DFT results

Within PBE+D3(BJ), ordered Zr0.5Ti0.5SSe [No. 164] (remark: doubtful) is found to have a density of electronic states g(E) within roughly 0.4 eV on either side of the Fermi level of 0.276 states/eV per atom. Within HSE06@PBE, LiGaSSe(100) surface [No. 31] (7.8 Å film) is found to have a valence band maximum below the vacuum level of 6.60 eV. Within PBE+D3, a (010) slab of Al-Cu compound Al2Cu [No. 63] (17.5 Å film) is found to have a calculated band-gap energy of 0.00 eV. Experiment gives bulk Al2Cu (Al2Cu type, I4/mcm) a band gap of 0 eV (a metal, no gap). InSbSTe2 [No. 160] was studied in r2SCAN+rVV10 (remark: doubtful: it includes the strain energy of another functional's geometry), where its E_form equals -0.33 eV per atom. Within DFT-r2SCAN, the neutral point defect Vac_Hf in ordered Hf0.5Zr0.5N [No. 187] (36-atom cell, from the pure elements) is found to have a defect formation enthalpy ΔHf of 3.90 eV. Within DFT-r2SCAN, the neutral point defect Al_Ga (4-fold site) in Ga2AlN2As [No. 156] (24-atom cell, from the pure elements) (remark: doubtful: it includes the strain energy of another functional's geometry) is found to have a defect formation enthalpy ΔHf of -0.88 eV. SnGe5Se2Te4 [No. 8] was studied in MACE-MPA-0 (machine-learned potential), where its G_VRH equals 12.81 GPa, its modulus of elasticity (Hill average) equals 33.30 GPa and its Hill-averaged Poisson ratio equals 0.300. Within vdW-DF, the (110) surface of rock-salt TiC [Fm-3m] (15.3 Å film) is found to have a workfunction of 3.78 eV. As measured, the (110) surface of TiC (Fm-3m) has a work function of 3.7 eV ((110) face). The (100) surface of ZrTiSi2 [Pmn21] (7.5 Å film) was studied in PET-OMat-S (machine-learned potential), where its surface formation energy equals 1.81 J/m2. Ga2PN [No. 115] was studied in DFT (LDA), where its cell volume per atom equals 15.1 Å3/atom. Within PET-OMat-S (machine-learned potential), the point defect Pd_Pt in Co-Pt-Ni-Al compound CoPtNiAl3 [No. 12] (1 in 4) is found to have a ΔE_sub of 0.25 eV. phenacite-type Ge3N4(0001) surface (6.2 Å film) was studied in DFT-HSE06, where its electron affinity equals 4.70 eV. Within HSE03, BaAlSiH(11-20) surface [No. 156] (10.8 Å film) is found to have a calculated Eg (direct) of 1.059 eV. A (100) slab of zinc oxide (ZnO) [No. 136] (11.2 Å film) was studied in HSE06@PBE, where its calculated Eg (direct) equals 2.652 eV. In the lab, bulk ZnO (P63mc) shows a band gap of 3.4 eV. Within DFT-PBEsol, cubic BaTiO3 is found to have a calculated band-gap energy of 1.67 eV. In the lab, it shows a band gap of 3.41 eV (thermal gap from high-temperature equilibrium conductivity (above 600 C), conductivity minimum vs PO2). WGeSi(010) surface [No. 63] (12.1 Å film) was studied in DFT-r2SCAN (remark: doubtful: it includes the strain energy of another functional's geometry), where its surface formation energy equals 2.03 J/m2. beta-SbO2(001) surface (11.7 Å film) was studied in DFT (LDA), where its surface formation energy equals 1.79 J/m2. Within DFT-PBE, Pb3C2Ge [No. 156] is found to have a density of electronic states g(E) within roughly 0.2 eV on either side of the Fermi level of 0.231 states/eV per atom. barium lanthanum iron oxide (BaLaFe2O6) [No. 225] was studied in DFT (LDA), where its E_form equals -2.54 eV per atom. Within DFT-r2SCAN, the point defect Ta_W in a sheet of Cu2WP2Cl2 (1 in 4) is found to have an a of 7.526 angstrom, a cell parameter along the b axis of 8.030 angstrom, a thickness between the outermost atoms of 2.958 angstrom, an average bond length at the dopant site (4 nearest neighbors) of 2.328 angstrom and an areal strain based on area per atom of 0.721 %. Within DFT-PBE, a (101) slab of Au-Tl compound AuTl2 [No. 140] (8.9 Å film) is found to have a workfunction of 3.56 eV. The neutral point defect O_i in Mg-Ag compound MgAg [No. 166] (32-atom cell, Ag-rich) was studied in DFT (LDA), where its defect formation enthalpy ΔHf equals -3.36 eV. lead titanium ruthenium oxide (Pb2TiRuO6) [No. 87] was studied in PBEsol+U, where its density of electronic states g(E) within roughly 0.4 eV on either side of the Fermi level equals 0.325 states/eV per atom, its spin polarization near the Fermi level equals -40.71 % and its largest local spin magnetic moment μ_spin equals 1.013 Bohr magnetons. Within DFT-PBE, the (110) surface of ZnTe [F-43m] (6.5 Å film) is found to have a calculated band-gap energy of 1.70 eV. Experiment gives bulk ZnTe (F-43m) a band gap of 2.3 eV (300 K).